First-principles data

Compound  Space group  Case  Functional  Remark  Result  measured
ordered W0.5Mo0.5Te2  P-6m2  -  LDA  -  theoretical band gap 0.7 eV  -
Rb4HgP2  R-3m  -  PET-OMAD-S (machine-learned potential)  -  min. optical phonon freq. at Γ (imag. as negative) 35.26 cm-1  -
beta-anhydrous magnesium chloride  P-3m1  -  rVV10  -  mass density 2.360 g/cm3; avg. NN distance rNN 2.522 Å; lattice parameter along the a axis 3.657 Å; c-axis length 5.786 Å; average Mg-site bond length (6 nearest neighbors) 2.522 Å  a = 3.641, c = 5.927 Å (diffraction); MgCl2 (R-3m): density = 2.325 g/cm³ (298 K)
Sr3CaPtO6  R-3c  -  MS2  doubtful: it includes the strain energy of another functional's geometry  E_form -2.4 eV per atom  -
HfVN2  P4/mmm  -  GGA-PBEsol  -  mass density 10.41 g/cm3; avg. NN distance rNN 2.172 Å; lattice parameter along the a axis 3.074 Å; c-axis length 4.344 Å; average V-site bond length (6 nearest neighbors) 2.173 Å  -
GaAlAsP  Pmm2  at 3 GPa  GGA-PBE  -  theoretical smallest direct gap 1.449 eV  -
ZnAuAg2  Pmm2  -  PET-OMat-S (machine-learned potential)  -  min. optical phonon freq. at Γ (imag. as negative) 58.72 cm-1  -
K2TaNbO6  R3m  (0001) biaxial strain, ε = -2.25%  GGA-PBEsol  -  theoretical smallest direct gap 2.086 eV  -
InGaS2  -  sheet, on the lattice of InGaSe2  HSE  -  ionisation energy 6.6 eV  -
LiBaBi  P-62m  +1% [0001] uniaxial strain  PBE+D3(BJ)  -  average volume per atom 33 Å³/atom  -
ordered Si0.5Ge0.5  P63/mmc  -  GGA-PBEsol  -  lattice parameter along the a axis 3.913 Å; c-axis length 12.81 Å; mass density 3.940 g/cm3; avg. NN distance rNN 2.368 Å  -
pyrochlore La2Hf2O7  Fd-3m  -  SCAN  -  theoretical smallest direct gap 4.934 eV  -
MnFe2Pd4Pt5  Pmm2  +1% uniaxial strain along [010]  r²SCAN  -  DOS near EF (about ±0.4 eV) 0.660 states/eV per atom; spin polarization around the Fermi energy -19.79 %; maximum local spin moment 4.024 μ_B  -
In4GaBi5  R3m  +2.25% biaxial strain in the (0001) plane, other dimensions held  GGA-PBE  -  elastic strain energy 8.517 meV atom⁻¹; direction-averaged in-plane stress σip (positive for tension) 1.458 GPa  -
Mg5ZnO6  Cmmm  (001) biaxial strain, ε = -0.5%  GGA-PBEsol  -  average volume per atom 9 Å³/atom  -
Au3In2Sn  C2/m  -  GGA-PBEsol  doubtful  c-axis length 6.154 Å  -